LiCl (F-43m, no. 216) was studied in PBE0@PBE, where its calculated bandgap equals 7.98 eV. Measurements on LiCl (phase not stated) find a band gap of 9.4 eV (minimum gap).
Within PBE, PtGe (P213, no. 198) (remark: without LO-TO splitting) is found to have a highest Γ-point phonon frequency of 180 1/cm.
MoNbSe3Te (P3m1, no. 156) was studied in PBE+D3(BJ), where its formation energy equals -0.62 eV atom⁻¹.
Within LAK, NbTiSi2 (Cmmm, no. 65) (under biaxial strain of +2.4% in the (001) plane) is found to have a D(E) averaged from about 0.2 eV below to about 0.2 eV above EF of 0.452 states/eV per atom, an E_strained − E_unstrained of 10.87 meV atom⁻¹ and an average in-plane normal stress (+ tensile, − compressive) of 4.618 GPa.
ordered Hg0.5Zn0.5Te (P-4m2, no. 115) (fixed CdZnTe2 cell) was studied in MACE-MPA-0+D3(BJ) (machine-learned potential) (remark: without LO-TO splitting), where its highest Γ-point phonon frequency equals 168 1/cm.
Al2GaN3 (Cm, no. 8) was studied in PBE, where its CBM effective mass equals 0.26 m_e.
Within PBE, Ta2VSi6 (Fmmm, no. 69) is found to have an atomic volume of 14.3 A^3/atom.
ZnHgFeCr (P4mm, no. 99) was studied in PBEsol (remark: not the ground state), where its calculated bandgap equals 0.00 eV.
BiSnMn (Fmmm, no. 69) (under biaxial strain of -2.25% in the (010) plane) was studied in PBE, where its magnetic moment equals 0.99 Bohr magnetons per atom.
Within PBE, Ti3ZrSi2Ge2 (Pm, no. 6) (external pressure of 12 GPa) is found to have an atomic volume of 15.1 A^3/atom.
WMn (Pm-3m) was studied in PBE (remark: doubtful), where its longitudinal wave speed cL in a polycrystal equals 5.074 km/s, its vt (polycrystal) equals 2.124 km/s and its Debye temperature (elastic) equals 300.8 K.
Within PBEsol, Al3GaIn2N6 (Cm, no. 8) (under biaxial strain of -0.75% in the (001) plane) is found to have a reciprocal of the direction-averaged inverse hole effective mass of 1.302 m_e, an E_strained − E_unstrained of 1.405 meV atom⁻¹ and an average in-plane normal stress (+ tensile, − compressive) of -2.372 GPa.
Within MACE-MPA-0 (machine-learned potential), wurtzite MgO (remark: without LO-TO splitting) is found to have a highest Γ-point phonon frequency of 513 1/cm. Experiment gives MgO (rocksalt, Fm-3m) a highest zone-centre phonon of 396 cm⁻¹ (single crystal, 300 K, infrared spectroscopic ellipsometry).
Within GFN1-xTB (tight binding), ordered Ga0.75Al0.25P (Amm2, no. 38) (under biaxial strain of +2% in the (001) plane) is found to have an E_strained − E_unstrained of 5.492 meV atom⁻¹ and an average in-plane normal stress (+ tensile, − compressive) of 1.948 GPa.
Within PBE, InLi3 (Fm-3m, no. 225) is found to have an atomic volume of 18.5 A^3/atom.
Within PBE, MoNbV2O8 (Cmmm, no. 65) (under biaxial strain of -1% in the (100) plane) is found to have a lattice parameter a of 6.654 Å, a unit-cell parameter b of 6.695 Å, a unit cell dimension c of 5.761 Å, a mass density of 5.418 g/cm^3, a mean nearest-neighbor separation of 1.954 Å and a shortest O nearest-neighbour distance of 1.935 Å.